Simulation summary

With GLLB-SC, we obtain for ordered MoSe₁.₅Te₀.₅ (#156) ((0001) plane strained biaxially by -1%) a computed minimum direct band gap of 1.491 eV. Measurements on MoSe1.5Te0.5 (alloy, P63/mmc) find an optical gap of 1.42 eV (1 layer, photoluminescence peak). Calculations on C₂SiTi (#156) with PET-OMat-S (machine-learned potential) yield a V/N of 11.9 Å³ per atom. With DFT-PBEsol, we obtain for Zn4S3Se (P3m1) (+1% uniaxial strain along [11-20]) a hole effective mass (harmonic mean over directions) of 0.367 mₑ, a total energy per atom referenced to zero strain of 0.487 meV atom⁻¹ and a uniaxial tensile stress (negative in compression) of 0.869 GPa. With DFT-PBEsol, we obtain for CNNbZr (#123) a crystallographic density D_x of 7.632 g/cm3, an average nearest-neighbor distance ⟨d_NN⟩ of 2.246 Å, a lattice constant a of 3.176 Å, a unit cell dimension c of 4.534 Å and an average distance from the Nb site to its 6 nearest neighbors of 2.253 Å. With DFT-PBE, we obtain for Hg₂Mg₂SeTe₃ (#42) a V/N of 34.1 Å³ per atom. Calculations on O3-type CrNaS₂ (#166) ((0001) plane strained biaxially by -3%) with DFT-PBEsol yield an out-of-plane strain ε_⊥ for the (0001) orientation of 2.383 %. Calculations on AlCNbTi (#187) ((0001) plane strained biaxially by -0.8%) with DFT-PBEsol yield a V/N of 13.8 Å³ per atom. With PET-OMat-S (machine-learned potential), we obtain for Ba₂O₆SnTi (#123) ((001) plane strained biaxially by +1.5%) (remark: without LO-TO splitting) a highest optical phonon frequency at Γ of 660 1/cm. Calculations on Al₃Ga₂InP₆ (#6) with GLLB-SC (remark: doubtful) yield an electron band mass of 0.42 mₑ. With DFT (LDA), we obtain for cubic perovskite O₃SrTi (uniaxial [111] strain of +1.5%) a lattice constant a of 3.864 Å, a crystallographic density D_x of 5.282 g/cm3, an average nearest-neighbor distance ⟨d_NN⟩ of 2.089 Å, a shortest center-to-vertex distance in the Ti coordination polyhedron of 1.932 Å, a longest Ti bond length in the first coordination shell of 1.932 Å and a mean strain normal to the load axis of -0.373 %. In experiments on unstrained O3SrTi (isometric, Pm-3m), the density is 5.13 g/cm³ (single crystal). In experiments on unstrained O3SrTi (perovskite, Pm-3m), a = 3.905 Å (298 K, cubic or pseudocubic cell). Calculations on AgAl (P-6m2) with DFT-PBEsol yield a lattice constant a of 2.918 Å, a unit cell dimension c of 4.387 Å, a crystallographic density D_x of 6.920 g/cm3 and an average nearest-neighbor distance ⟨d_NN⟩ of 2.766 Å. Calculations on ordered InP₀.₂As₀.₈ (#82) with SevenNet-0 (machine-learned potential) (remark: without LO-TO splitting) yield a highest optical phonon frequency at Γ of 282 1/cm. Calculations on Ga4TeSeS2 (P3m1) with LAK yield a hole effective mass (harmonic mean over directions) of 0.273 mₑ. With DFT-r2SCAN, we obtain for FeNbO₆Sr₂ (#123) ((110) plane strained biaxially by +3%) a lattice constant a of 3.985 Å, a unit cell dimension c of 8.299 Å, a crystallographic density D_x of 5.298 g/cm3, an average nearest-neighbor distance ⟨d_NN⟩ of 2.130 Å, a shortest center-to-vertex distance in the Nb coordination polyhedron of 1.979 Å and a longest Nb bond length in the first coordination shell of 1.993 Å. Calculations on S₅TaV (#25) with DFT-PBE yield a lowest zone-center optical phonon frequency (negative if imaginary) of -38.05 1/cm. With DFT-PBEsol, we obtain for Mg3CdHgSSe4 (Pm) (-1.2% biaxial strain in the (001) plane) a V/N of 26.0 Å³ per atom.